First-principles data

Crystal, Space group, Functional, Result, expt.
LiMgCuAl, F-43m, "r2SCAN, harmonic", "lowest optical phonon frequency ω_opt(Γ) in r2SCAN (< 0 if imaginary) 179 cm⁻¹; highest Γ-point phonon frequency without LO-TO splitting (r2SCAN) 421 cm⁻¹; r2SCAN frequency of the softest cell-doubling mode (imaginary shown as negative) 106 cm⁻¹; r2SCAN imaginary soft-mode frequency (most negative value, 0 if none) 0 cm⁻¹; maximum phonon energy ħω_max (r²SCAN) 438 cm⁻¹; centre of gravity of the r²SCAN vibrational density of states 245 cm⁻¹", -
barium copper oxide (BaCu₂O₂), I4₁/amd, r²SCAN, V/N 16.5 Å³/atom, volume = 16.48 Å³/atom (diffraction)